PBE0@PBE gives AlIn2GaP3As [P1, No. 1] a calculated bandgap energy of 2.34 eV.
HSE predicts that a nanosheet of Sn2Ge6S3Se5 has a calculated bandgap energy of 1.53 eV.
PBE+D3 gives Al3In5P2As2Sb4 [Cm] (remark: doubtful: the gap is so narrow that the bands may be crossed or inverted) a calculated bandgap energy of 0.09 eV.
PBE0@PBE predicts that wurtzite aluminum arsenide has a calculated bandgap energy of 3.01 eV. Experiment gives AlAs (F-43m) a band gap of 2.2 eV (298 K).
HSE06@PBE gives a (11-20)-oriented surface of cadmium zinc selenide CdZn2Se3 [P3m1, No. 156] (6.1 Å thin film) a calculated bandgap energy of 2.77 eV.
GGA-PBE gives B2TaNbO8 [I-4m2, No. 119] a calculated bandgap energy of 2.78 eV.
HSEsol predicts that RbKTc2O8 [I-4] has a calculated bandgap energy of 4.84 eV.
PBE+D3(BJ) predicts that wurtzite germanium carbide (10-10) [P63mc, No. 186] (film thickness: 8.4 Å, termination: H) has a calculated bandgap energy of 2.70 eV.
B3LYP predicts that Sb2O3 (antimony trioxide) [P21/c, No. 14] has a calculated bandgap energy of 4.00 eV. Experimentally, Sb2O3 (senarmontite, Fd-3m) has a band gap of 4.2 eV.
GGA-PBEsol gives layered hexagonal aluminum nitride (0001) (10.5 Å thin film) a calculated bandgap energy of 3.42 eV. Experimentally, bulk AlN (2H, P63mc) has a band gap of 6.2 eV (direct).
HSE06@PBE predicts that the hafnium zinc mercury oxide Hf2ZnHgO6 [R3, No. 146] has a calculated bandgap energy of 3.35 eV.
LDA predicts that the (101) surface of FeMn [P4/mmm] (7.9 Å film) (remark: doubtful) has a calculated bandgap energy of 0.00 eV.
HSE06@PBE gives Sn3SiS8 [C2/m] a calculated bandgap energy of 1.91 eV.
GGA-PBEsol predicts that the manganese iron cobalt boride MnFe3Co4B4 [Amm2, No. 38] has a calculated bandgap energy of 0.00 eV.
GGA-PBEsol gives the (11-20) surface of PbSiGe2 [P3m1] (6.3 Å film) a calculated bandgap energy of 0.00 eV.
rSCAN predicts that a (111)-oriented surface of Si (silicon) (film thickness: 6.3 Å, termination: H) has a calculated bandgap energy of 1.65 eV. When bulk Si (diamond structure, Fd-3m) is measured, the band gap is 1.12 eV.
GGA-PBE gives ScAlCTe (11-20) [R3m, No. 160] (3.8 Å thin film) a calculated bandgap energy of 1.43 eV.
GW (G₀W₀@PBEsol) predicts that the barium strontium sulfide BaSrS3 [I41md, No. 109] has a calculated bandgap energy of 2.88 eV.
GGA-PBEsol gives a (100)-oriented surface of iridium palladium silicide IrPdSi2 [Pmn21, No. 31] (5.2 Å thin film) a calculated bandgap energy of 0.00 eV.
PBE+SOC predicts that rock-salt lanthanum monotelluride [Fm-3m, No. 225] has a calculated bandgap energy of 0.00 eV. Measurements on LaTe (Fm-3m) find a band gap of 0 eV (NaCl type, a metal, no gap).
HSE06@PBE gives γ-yttrium disilicate (010) (16.2 Å thin film) a calculated bandgap energy of 5.90 eV.
PBE0@PBE gives rhombohedral potassium niobate a calculated bandgap energy of 4.96 eV.
PBE0@PBE gives the (010) surface of Pb3SSe2 [Immm] (6.0 Å film) a calculated bandgap energy of 2.68 eV.
optB88-vdW gives a sheet of MoO3-II [P21/m] (2 layers) a calculated bandgap energy of 1.54 eV. Measurements on bulk MoO3 (Pnma) find a band gap of 2.8 eV (powder, diffuse reflectance).
optB88-vdW predicts that Heusler NbRu2Al (110) (8.7 Å thin film) has a calculated bandgap energy of 0.00 eV.
PBEsol+D3 predicts that elpasolite cesium silver antimony chloride has a calculated bandgap energy of 1.10 eV.
GGA-PBEsol gives Heusler TiRu2Al (110) (6.4 Å thin film) a calculated bandgap energy of 0.00 eV.
PBEsol+D3(BJ) predicts that GeSiO4 (100) [C2/m, No. 12] (13.1 Å thin film) has a calculated bandgap energy of 0.16 eV.
HSE06@PBE gives InGa3Al2P6 [C2] a calculated bandgap energy of 2.27 eV.
GGA-PBE gives a (100)-oriented surface of strontium zirconium titanium oxide Sr2ZrTiO6 [I4/m, No. 87] (8.5 Å thin film) a calculated bandgap energy of 2.88 eV.
GGA-PBEsol predicts that a (11-20)-oriented surface of lead tin selenide Pb2SnSe3 [P-3m1, No. 164] (6.4 Å thin film) has a calculated bandgap energy of 0.00 eV. In experiments on Pb2SnSe3 (alloy, Fm-3m), the band gap is 0.1 eV (film, doped, 2 K, infrared Landau-level magneto-spectroscopy).
GGA-PBEsol predicts that MgCd2Zn2CoO6 [Cm, No. 8] has a calculated bandgap energy of 0.00 eV.